DFT results

Ag2MgGeSe4 (space group I-4), +1.6% uniaxial strain along [100] by HSE06 -> lowest zone-center optical phonon frequency (negative if imaginary) 26.98 1/cm
1T-NbTe2 (space group P-3m1) by rVV10 -> mean density of states in a window of roughly ±0.4 eV centred on EF 0.646 states/eV per atom
Ba4N2HI (space group R-3m) by r2SCAN+D3(BJ)-ATM -> lowest zone-center optical phonon frequency (negative if imaginary) 25.61 1/cm, one-third of the trace of the high-frequency dielectric tensor 5.748, zero-frequency electronic refractive index (directional average) 2.397
ordered IrAl0.5Ga0.5 (space group Fm-3m) by PBEsol -> mean density of states in a window of roughly ±0.2 eV centred on EF 0.423 states/eV per atom, average vF 3.627 10⁵ m/s, intraband plasma frequency ωp (isotropic average) 4.670 eV, ρ × λ (directional average) 19.36 10⁻¹⁶ Ω m²
YHBrI (space group P63mc), at 1 GPa by r2SCAN+D3(BJ) -> lowest zone-center optical phonon frequency (negative if imaginary) 21.39 1/cm
YPtSb (space group F-43m), -0.75% uniaxial strain along [111] by r2SCAN -> lattice constant a 6.578 angstrom, theoretical density 9.470 g/cm^3, average nearest-neighbour interatomic distance 2.833 angstrom, shortest center-to-vertex distance in the Y coordination polyhedron 2.840 angstrom, longest Y bond length in the first coordination shell 2.851 angstrom, avg. transverse strain εT 0.217 %; vs measured: unstrained YPtSb (F-43m): a = 6.532 Å (powder)
SnZr3 (space group P63/mmc) by SevenNet-l3i5 (machine-learned potential) (remark: without LO-TO splitting) -> maximum zone-center phonon frequency (no LO-TO splitting) 164 1/cm
Cd3HgS2Se2 (space group R3m), +3% biaxial strain in the (10-10) plane by r2SCANh -> average volume per atom 27.8 Å³ per atom